DFT results

[PBEsol+D3] (1 0 0)-oriented Al2Cu surface in No. 12, 13.4 Å thick: calculated band gap = 0.00 eV [observed: bulk Al2Cu (Al2Cu type, I4/mcm): band gap = 0 eV (a metal, no gap)]
[MACE-MPA-0 (machine-learned potential)] güggenite (MgCu2O3), (0 1 0) slab, 9.5 Å thick: surface energy = 1.15 J/m²
[PBEsol] TiTa3O8 in P2/m: net magnetic moment = 0.05 μB per atom
[PBE] ordered Mg0.4Zn0.6O in No. 160: lattice constant a = 3.266 Å, lattice constant c = 39.88 Å
[PBEsol] Cd3Hg3S2Se4 in P3m1: elastic constant C33 = 85.31 GPa, elastic constant C44 = 12.44 GPa, Poisson's ratio (Hill average) = 0.377
[PBE] magnesium phosphide in No. 224: volume = 21.8 Å³ per atom [observed: volume = 20.75 Å³/atom (diffraction)]
[SCAN] (1 1 0)-oriented zinc-blende boron phosphide surface in No. 216, 11.3 Å thick: ionization potential = 5.82 eV
[LDA] Mg4ZrTiO8 in No. 12, neutral Mg vacancy (6-fold site), 28-atom supercell, referenced to the pure elements (remark: doubtful: it includes the strain energy of another functional's geometry): formation energy = 8.65 eV
[PBE] HfNbAl6 in C2/m, Fe substituting for Al (next to 8 Al, 3 Hf and 1 Nb), 1 in 18: lattice constant a = 9.550 Å, lattice constant b = 3.881 Å, lattice constant c = 7.812 Å, mean distance from the doped site to its 12 nearest neighbours = 2.820 Å, change in volume per atom = -0.772 %
[r2SCAN+rVV10] Zr2As3Se in P4mm, S substituting for Se, 1 in 4 (remark: doubtful: it includes the strain energy of another functional's geometry): substitution energy = -0.34 eV
[PBEsol] Nb2W3C2N3 in No. 156, Hf-on-Nb substitution (next to 6 C), x_Hf = 12.5%: lattice constant a = 2.919 Å, lattice constant c = 14.25 Å, mean distance from the doped site to its 6 nearest neighbours = 2.305 Å, change in volume per atom = 0.488 %
[PBEsol] In2GaAlN4 in No. 4, Fe-on-Ga substitution, 1 of 4 replaced: lattice constant a = 6.650 Å, lattice constant b = 5.353 Å, lattice constant c = 6.727 Å, mean distance from the doped site to its 4 nearest neighbours = 1.984 Å, change in volume per atom = 0.050 %
[r²SCAN] In3Ga2P2As3 in R3m: lattice constant a = 4.134 Å, lattice constant c = 50.90 Å
[revPBE] silver, (001) surface slab, ~12 Å thick, outermost Ag replaced by Au: work function = 4.86 eV
[PBE] (0 1 0)-oriented NbV surface in No. 65, 13.9 Å thick: density of states within about 0.2 eV of the Fermi level = 1.445 states/eV per atom
[PBEsol] MgIr2O4 in No. 227, neutral Mg-on-Ir antisite, 28-site supercell: mean outward shift of the defect site's first shell of neighbours = 0.038 Å, largest shift of a host atom = 0.068 Å
[LDA] (10-10)-oriented Ti3CN2 surface in No. 164, 10.5 Å thick: work function = 4.11 eV
[PBEsol] ZrWTe8 in P422, (110) surface, 13.7 Å film: work function = 4.05 eV
[PBE] Hf5CN4 in I4/m: volume = 11.8 Å³ per atom
[PBEsol] Sn2HfGeN4 in No. 8, Sb-on-Sn substitution (site 1 of 2), x_Sb = 12.5% (remark: doubtful: the moment doesn't fit the electron count, so bands are partly filled on this k-mesh): net spin moment of the cell = 0.679 μB, largest spin moment on one atom = 0.038 μB
[PBE] HfZrNbN3 in No. 5, Sc-on-Zr substitution, 1 of 5 replaced: lattice constant a = 5.515 Å, lattice constant b = 9.617 Å, lattice constant c = 3.194 Å, mean distance from the doped site to its 6 nearest neighbours = 2.242 Å, change in volume per atom = -0.531 %
[r2SCAN+rVV10] Si7C in P-1, B substituting for C, 1 in 4: density of states within about 0.4 eV of the Fermi level = 0.097 states/eV per atom
[PBE] LiAg3O2 in No. 166: shear modulus (Hill average) = 6.62 GPa, Young's modulus (Hill average) = 19.21 GPa, elastic constant C11 = 72.40 GPa, elastic constant C12 = 61.29 GPa, elastic constant C13 = 59.90 GPa, elastic constant C33 = 85.02 GPa
[PBE] (1 1 0)-oriented diamond cubic silicon surface in No. 227, hydrogen-terminated film, 9.7 Å thick: electron affinity = 3.64 eV